Computed values

C10H10O2S2 [C2/c], +1.5% biaxial strain in the (010) plane by PET-OMAD-S+D3(BJ) (machine-learned potential) => volume 9.9 Å³/atom [expt.: unstrained C10H10O2S2 (C2/c): volume = 10.54 Å³/atom (153 K, diffraction)]
NbHfMgC [#10] by DFT-PBEsol => volume 16.6 Å³/atom
Ca2SbI [#156] by DFT (LDA) => volume 36.2 Å³/atom
C18H15NO2 [P21] by HSE06+D3 => volume 9.3 Å³/atom [expt.: volume = 9.53 Å³/atom (193 K, diffraction)]
NiPtMn2N [#123], 10 GPa by DFT (r2SCAN) => volume 11.4 Å³/atom
Co8CuW2Ti [#156] by DFT-PBEsol => volume 11.4 Å³/atom
C4H12CuN2O4 [#14], 1 GPa by rVV10 => volume 8.0 Å³/atom [expt.: C4H12CuN2O4 (P21/c) at ambient pressure: volume = 8.71 Å³/atom (295 K, diffraction)]
ScHf2As [Cmcm] by hybrid DFT (HSE06) => volume 20.6 Å³/atom
GaInAl2Se2S2 [#1] by PET-OMat-S+D3(BJ) (machine-learned potential) (remark: doubtful: it relaxed to a cell whose proportions differ from the given one's by over 8%) => volume 24.0 Å³/atom
Ta2PtS4Se2 [#12], 1.5 GPa by r2SCAN+D3(BJ) => volume 19.5 Å³/atom
Ni3PtPd3Mn [#115] by PET-OMat-S (machine-learned potential) => volume 13.5 Å³/atom
ZrAg3KSe2S2 [#35] by hybrid DFT (HSE06) => volume 28.9 Å³/atom
WZr8 [#139] by PET-MAD-S 1.6 (machine-learned potential) => volume 22.4 Å³/atom
Bi2Ba5O2 [#123] by MS-B86bl => volume 35.1 Å³/atom
Al2NbZr3C2 [#156], -1% (0001) biaxial strain by BEEF-vdW => volume 16.4 Å³/atom
CoAu7 [I4/mmm] by DFT-PBEsol (remark: not the ground state) => volume 16.3 Å³/atom